{"formula": "Y2Mg2RuIr4Zn3", "sg": "Pm", "xc": "DFT (r2SCAN)", "volume [Å³/atom]": 17}
{"formula": "Zr2Cr3Si5", "sg": "P1", "xc": "DFT (r2SCAN)", "volume [Å³/atom]": 15}
{"formula": "AgTaS3", "sg": "Cmcm", "xc": "DFT (r2SCAN)", "volume [Å³/atom]": 19, "measured": "volume = 18.39 Å³/atom (diffraction)"}
{"formula": "TiW2O7", "sg": "P-1", "xc": "r²SCAN+U+rVV10", "volume [Å³/atom]": 11}
{"formula": "Ga4Sn5O16", "sg": "C2/m", "case": "non-spin-polarized", "xc": "r²SCAN+rVV10", "volume [Å³/atom]": 12}
{"formula": "Cu2RuO6", "sg": "P-1", "xc": "DFT (r2SCAN)", "volume [Å³/atom]": 11}
{"formula": "ZnSnS", "sg": "Pmm2", "case": "no spin", "xc": "r²SCAN+rVV10", "volume [Å³/atom]": 22}
{"formula": "WCo4Pd5", "sg": "Cmmm", "xc": "DFT (r2SCAN)", "volume [Å³/atom]": 13}
{"formula": "Nb5Ru4B", "sg": "P21/m", "xc": "DFT (r2SCAN)", "volume [Å³/atom]": 15}
{"formula": "VCoPd", "sg": "I4mm", "xc": "DFT (r2SCAN)", "volume [Å³/atom]": 13}
{"formula": "NbPTe3Se", "sg": "C2/c", "xc": "r²SCAN+rVV10", "volume [Å³/atom]": 26}
{"formula": "calcium scandate", "sg": "Pnma", "xc": "DFT (r2SCAN)", "volume [Å³/atom]": 12, "measured": "volume = 12.20 Å³/atom (diffraction)"}
{"formula": "InSiPS2", "sg": "P21/c", "xc": "r²SCAN+rVV10", "volume [Å³/atom]": 24}
{"formula": "Li2MnSn2Ta4S9", "sg": "R3m", "xc": "r²SCAN+rVV10", "volume [Å³/atom]": 18}
{"formula": "LaGa2P3", "sg": "Amm2", "xc": "r²SCAN+rVV10", "volume [Å³/atom]": 22}
{"formula": "V2CS2", "sg": "R-3m", "xc": "DFT (r2SCAN)", "volume [Å³/atom]": 14}